Task: estimate the hybrid DFT (HSE06) result for orthorhombic CaNO₂Ta [Pmc2₁].
Answer: cell volume per atom 12.3 A^3/atom

In the lab, Sc2(SeO3)3 (P63/m) shows a volume of 15.68 Å³/atom (diffraction).
Task: estimate the DFT (r2SCAN) result for Sc2(SeO3)3 [P63/m].
Answer: cell volume per atom 15.9 A^3/atom

Q: What does DFT (r2SCAN) give for hexagonal ordered Cu₂Sn₀.₅Ge₀.₅ [P6̄m2]?
A: The cell volume per atom is 14.5 A^3/atom.

Task: estimate the hybrid DFT (HSE06) result for orthorhombic Ca₂InN₄P [Pmn2₁].
Answer: cell volume per atom 14.2 A^3/atom

Experiment gives Ni3Sn (P63/mmc) a volume of 12.89 Å³/atom (diffraction).
Task: estimate the DFT (r2SCAN) result for hexagonal Ni₃Sn [P6₃/mmc].
Answer: cell volume per atom 12.5 A^3/atom

Q: What does r2SCAN+rVV10 give for monoclinic S₂Sc [P2₁/c] (ISPIN = 1)?
A: The cell volume per atom is 17.4 A^3/atom.

Q: What does r2SCAN+U+rVV10 give for monoclinic AgCl₆Fe₂ [C2]?
A: The cell volume per atom is 25.1 A^3/atom.

Task: estimate the r2SCAN+rVV10 result for tetragonal SnTeTm₂ [I4₁/amd].
Answer: cell volume per atom 28.3 A^3/atom

Task: estimate the hybrid DFT (HSE06) result for monoclinic AgCd₂InS₄ [Cm].
Answer: cell volume per atom 25.2 A^3/atom

Q: What does DFT (r2SCAN) give for tetragonal H₂RhTa₂ [I4/mmm]?
A: The cell volume per atom is 10.8 A^3/atom.

When SrBi2O6 (P-31m) is measured, the volume is 15.77 Å³/atom (diffraction).
Q: What does r2SCAN+rVV10 give for SrBi2O6 [P-31m]?
A: The cell volume per atom is 15.8 A^3/atom.

Q: What does r2SCAN+rVV10 give for orthorhombic IPtSb [Pmmn]?
A: The cell volume per atom is 29.5 A^3/atom.

Q: What does r2SCAN+rVV10 give for monoclinic Au₂Ni₄Si₇ [C2/m]?
A: The cell volume per atom is 13.7 A^3/atom.

Task: estimate the r2SCAN+rVV10 result for orthorhombic AsTe₅ [Cmmm].
Answer: cell volume per atom 30.1 A^3/atom

Task: estimate the r2SCAN+rVV10 result for monoclinic Co₂Nb₄Te₁₃ [C2/m].
Answer: cell volume per atom 27.3 A^3/atom

In experiments on GeOSr3 (Pnma), the volume is 25.73 Å³/atom (diffraction).
Q: What does r2SCAN+rVV10 give for antiperovskite GeOSr₃ [Pnma]?
A: The cell volume per atom is 25.4 A^3/atom.

Q: What does DFT (r2SCAN) give for ZnZrNb2O8 [C2/c]?
A: The cell volume per atom is 11.2 A^3/atom.

Q: What does DFT (r2SCAN) give for rhombohedral S₂ScTl [R3̄m]?
A: The cell volume per atom is 23.3 A^3/atom.

When Ba2CuO2Br (R-3m) is measured, the volume is 25.94 Å³/atom (diffraction).
Q: What does r2SCAN+rVV10 give for Ba2CuO2Br [R-3m]?
A: The cell volume per atom is 25.7 A^3/atom.

Q: What does DFT (r2SCAN) give for Th4Ru7Sb6 [Im-3m]?
A: The cell volume per atom is 20.6 A^3/atom.

Q: What does DFT (r2SCAN) give for orthorhombic As₂MnNa₂ [Ibam]?
A: The cell volume per atom is 23.9 A^3/atom.

Q: What does hybrid DFT (HSE06) give for tetragonal ordered Sr₀.₂Ca₀.₈O [I4/m]?
A: The cell volume per atom is 14.5 A^3/atom.

Task: estimate the DFT (r2SCAN) result for monoclinic GaO₃Rb₃ [C2/m].
Answer: cell volume per atom 20.1 A^3/atom

Task: estimate the PBE0 result for Zr8TaSi7O32 [I-4].
Answer: cell volume per atom 10.0 A^3/atom

Task: estimate the DFT (r2SCAN) result for tetragonal ReSb₅Zr₁₀ [I422].
Answer: cell volume per atom 21.9 A^3/atom

Q: What does r2SCAN+rVV10 give for orthorhombic NaSe₃Sn₂ [Immm]?
A: The cell volume per atom is 25.0 A^3/atom.

Task: estimate the DFT (r2SCAN) result for monoclinic Ba₈C₈F₁₆O₂₄RhZn₇ [Pm].
Answer: cell volume per atom 12.6 A^3/atom

Q: What does r2SCAN+rVV10 give for cubic ordered CdTe₀.₈₇₅S₀.₁₂₅ [F4̄3m]?
A: The cell volume per atom is 33.3 A^3/atom.

Task: estimate the r2SCAN+rVV10 result for LiSc2O3 [Immm].
Answer: cell volume per atom 10.2 A^3/atom

Task: estimate the r2SCAN+rVV10 result for tetragonal AgCu₂SbTe₄ [I4̄2m].
Answer: cell volume per atom 29.0 A^3/atom

Q: What does DFT (r2SCAN) give for CaSiF6 [Fm-3m]?
A: The cell volume per atom is 15.2 A^3/atom.

Q: What does DFT (r2SCAN) give for Fe3Sn7 [Im-3m] (no spin)?
A: The cell volume per atom is 19.3 A^3/atom.